{"compound": "Sr2CuO3", "space_group": "Immm, no. 71", "method": "PBEsol", "unit-cell parameter a [Å]": 3.484, "cell length b [Å]": 3.913, "lattice constant c [Å]": 12.49, "crystal density [g/cm^3]": 5.592, "mean distance to the closest neighbouring atom [Å]": 2.119, "shortest interatomic distance [Å]": 1.933, "expt.": "a = 3.496 Å (X-ray powder diffraction, on the paper's own axes)"}
{"compound": "AlB2-type YB2", "space_group": "P6/mmm", "system": "(11-20) surface, 11.5 Å film", "method": "r²SCAN+rVV10", "DOS within ~0.2 eV of E_F [states/eV per atom]": 0.358}
{"compound": "ScTaMnCo", "space_group": "P4mm, no. 99", "method": "PBEsol", "volume per atom [Å³/atom]": 14.3}
{"compound": "cubic diamond (C)", "method": "HSE06", "calculated electronic band gap [eV]": 5.33, "expt.": "band gap = 5.47 eV (diamond, 300 K)"}
{"compound": "ordered GaTe0.25Se0.25S0.5", "space_group": "P3m1, no. 156", "method": "PBE+D3(BJ)", "volume per atom [Å³/atom]": 24.1}
{"compound": "Al4Co3Ru", "space_group": "Im-3m", "method": "r²SCAN", "aggregate shear-wave velocity V_S [km s⁻¹]": 4.579, "elastic Debye temperature θ_D [K]": 661.7}
{"compound": "CaMg2Sb2", "space_group": "P-3m1, no. 164", "method": "PBE+D3", "calculated minimum direct band gap [eV]": 1.464}
{"compound": "Cu2GeSe3", "space_group": "Cc, no. 9", "method": "PBEsol", "shortest interatomic distance [Å]": 2.368}
{"compound": "Ru2P (111)", "space_group": "Fm-3m, no. 225", "system": "9.5 Å thick film", "method": "r²SCAN", "electron work function [eV]": 4.78}
{"compound": "yellow-phase CsPbI3 (010)", "system": "9.5 Å thick film", "method": "r²SCAN", "electron affinity χ [eV]": 2.78}
{"compound": "ScBiAl2O6", "space_group": "R3", "method": "SCAN", "directionally averaged hole effective mass (harmonic mean) [m0]": 1.626}
{"compound": "ordered K0.25Li0.75NbO3", "space_group": "R3, no. 146", "method": "PBEsol", "crystal density [g/cm^3]": 4.550, "mean distance to the closest neighbouring atom [Å]": 1.959, "unit-cell parameter a [Å]": 5.330, "lattice constant c [Å]": 27.75, "average nearest-neighbor distance around Li (CN = 6) [Å]": 2.223, "average nearest-neighbor distance around K (CN = 6) [Å]": 2.615}